{"compound": "HINaRb", "space_group": "P4mm", "method": "PBE+D3(BJ)", "cell volume per atom [Å^3/atom]": 32.8}
{"compound": "Co₄GeSn", "space_group": "P6̄m2", "method": "GGA-PBEsol", "cell volume per atom [Å^3/atom]": 12.3}
{"compound": "O₆Ti₂Zr", "space_group": "C222", "method": "SevenNet-0 (machine-learned potential)", "cell volume per atom [Å^3/atom]": 22.1}
{"compound": "AlBSb₂", "space_group": "P4̄m2", "method": "PET-OMat-S (machine-learned potential)", "cell volume per atom [Å^3/atom]": 24.1}
{"compound": "N₂TiZr", "space_group": "P4/mmm", "system": "at 1.5 GPa", "method": "r²SCAN", "cell volume per atom [Å^3/atom]": 10.9}
{"compound": "wurtzite CdTe", "space_group": "P63mc", "expt.": "CdTe (F-43m): volume 34.01 Å³/atom (diffraction)", "method": "GGA-PBE", "cell volume per atom [Å^3/atom]": 36.5}
{"compound": "baddeleyite-type O₂Ti", "system": "at 10 GPa", "expt.": "O2Ti (P21/c) at ambient pressure: volume 8.68 Å³/atom (diffraction)", "method": "PET-MAD-S 1.6 (machine-learned potential)", "cell volume per atom [Å^3/atom]": 9.2}
{"compound": "HgPbSe₂", "space_group": "P3m1", "method": "rev-vdW-DF2", "cell volume per atom [Å^3/atom]": 28.8}
{"compound": "epsilon-Fe₃N", "expt.": "volume 10.58 Å³/atom (diffraction)", "method": "SevenNet-l3i5 (machine-learned potential)", "cell volume per atom [Å^3/atom]": 10.1}
{"compound": "Mo6GaAl", "space_group": "Pm-3", "method": "MACE-MPA-0 (machine-learned potential)", "cell volume per atom [Å^3/atom]": 15.4}
{"compound": "orthorhombic ZnSb", "space_group": "Pbca", "system": "+2% uniaxial strain along [100]", "expt.": "unstrained ZnSb (Pbca): volume 24.41 Å³/atom (diffraction)", "method": "r2SCAN+rVV10", "cell volume per atom [Å^3/atom]": 24.3}
{"compound": "ZrClF", "space_group": "P63/mmc", "method": "MACE-MPA-0 (machine-learned potential)", "cell volume per atom [Å^3/atom]": 23.4}
{"compound": "α-N₄Si₃", "space_group": "P31c", "expt.": "volume 10.49 Å³/atom (diffraction)", "method": "GFN1-xTB (tight binding)", "cell volume per atom [Å^3/atom]": 11.4}
{"compound": "Au₈S", "space_group": "F4̄3m", "method": "GGA-PBEsol", "cell volume per atom [Å^3/atom]": 19.0}
{"compound": "CsGe", "space_group": "Cmcm", "expt.": "CsGe (P-43n): volume 39.77 Å³/atom (296 K, diffraction)", "method": "GGA-PBEsol", "cell volume per atom [Å^3/atom]": 38.1}
{"compound": "alpha-MoTe₂", "system": "uniaxial [112̄0] strain of -2%", "expt.": "unstrained MoTe2 (P63/mmc): volume 24.96 Å³/atom (diffraction)", "method": "r2SCAN+rVV10", "cell volume per atom [Å^3/atom]": 25.5}
{"compound": "BrPbS₂Sb", "space_group": "C2/m", "system": "uniaxial [100] strain of +2%", "method": "r2SCAN+rVV10", "cell volume per atom [Å^3/atom]": 28.4}
{"compound": "CoFe₂MnNi₈", "space_group": "C2/m", "system": "uniaxial [100] strain of +2%", "method": "GGA-PBE", "cell volume per atom [Å^3/atom]": 11.3}
{"compound": "Al₂InN₆Sc₃", "space_group": "Cm", "method": "GGA-PBEsol", "cell volume per atom [Å^3/atom]": 10.5}
{"compound": "MoSi₈W₃", "space_group": "C2/m", "system": "uniaxial [100] strain of -2.25%", "method": "GGA-PBEsol", "cell volume per atom [Å^3/atom]": 13.2}
{"compound": "NbW2MoSi8", "space_group": "Cmmm", "method": "GGA-PBEsol", "cell volume per atom [Å^3/atom]": 13.6}
{"compound": "SSe₅", "space_group": "P1", "system": "uniaxial [001] strain of -1%", "method": "LDA", "cell volume per atom [Å^3/atom]": 22.5}
{"compound": "AlInN₂", "space_group": "P3m1", "system": "uniaxial [0001] strain of -3%", "method": "WC", "cell volume per atom [Å^3/atom]": 12.7}
{"compound": "B2 RuSc", "space_group": "Pm3̄m", "system": "biaxial ε∥ = -0.75%, (001) plane", "expt.": "unstrained RuSc (Pm-3m): volume 16.43 Å³/atom (diffraction)", "method": "GGA-PBEsol", "cell volume per atom [Å^3/atom]": 15.7}
{"compound": "B₂Fe₂Y", "space_group": "I4/mmm", "method": "GGA-PBE", "cell volume per atom [Å^3/atom]": 12.3}
{"compound": "In₂STe", "space_group": "R3̄m", "method": "SevenNet-0 (machine-learned potential)", "cell volume per atom [Å^3/atom]": 27.3}
{"compound": "AsIn₅P₄", "space_group": "I4̄m2", "system": "biaxial ε∥ = -1.5%, (001) plane", "method": "PBE+D4", "cell volume per atom [Å^3/atom]": 26.0}
{"compound": "MgO₂Zn", "space_group": "P6̄m2", "system": "biaxial ε∥ = -1%, (101̄0) plane", "method": "r²SCAN", "cell volume per atom [Å^3/atom]": 11.1}
{"compound": "AgGaTe₂", "space_group": "Aem2", "expt.": "AgGaTe2 (I-42d): volume 29.51 Å³/atom (diffraction)", "method": "GGA-PBEsol", "cell volume per atom [Å^3/atom]": 29.9}
{"compound": "CMo₄N₅Ta₂", "space_group": "P3m1", "system": "biaxial ε∥ = -1%, (0001) plane", "method": "MACE-MPA-0 (machine-learned potential)", "cell volume per atom [Å^3/atom]": 10.3}
{"compound": "TiNb4C2N3", "space_group": "R3m", "method": "GGA-PBE", "cell volume per atom [Å^3/atom]": 10.9}
{"compound": "Al₃N₄Sc", "space_group": "P3m1", "system": "at 4 GPa", "method": "PET-OMAD-S (machine-learned potential)", "cell volume per atom [Å^3/atom]": 11.1}